First-principles data

SnGe4Se3Te2 [R3m] / PET-OMAD-S (machine-learned potential) / bulk modulus K 41 GPa
Na2Au2PbGe [Cm], +4.5% biaxial strain in the (001) plane / GGA-PBE / DOS within ~0.2 eV of E_F 0.286 states/eV per atom / strain energy 15.43 meV/atom / ⟨σ_∥⟩ (tension positive) 2.177 GPa
zinc sulfide (ZnS) [P3m1], -2.4% equibiaxial strain in (0001) / Stillinger-Weber (force field) / cell volume per atom 19 A^3/atom [experimental value: unstrained ZnS (P63mc): volume 19.81 Å³/atom (diffraction)]
CoNiSi [Amm2], on the lattice of PtNiSi / DFT-LDA / DOS within ~0.2 eV of E_F 1.030 states/eV per atom / spin polarization P close to the Fermi level -55.03 % / largest local spin magnetic moment μ_spin 1.284 Bohr magnetons
HfSnO4 [F-43m] / GW (G0W0 from PBE) / theoretical E_g 6.2 eV
LaCoAl4 [Pmma] / MACE-MPA-0 (machine-learned potential) / formation energy per atom -0.5 eV/atom
KLaTiO4 [P4/nmm], +1% biaxial strain in the (001) plane / GGA-PBEsol / strain energy 1.337 meV/atom / ⟨σ_∥⟩ (tension positive) 1.665 GPa
VNbSe4 [Cmmm] / revPBE / theoretical E_g 0.0 eV